C6H18N4O6 (P21/c): theory against experiment

Volume: calculated: r2SCAN+rVV10 8.07 Å³/atom | experiment: 8.77 Å³/atom (295 K, diffraction)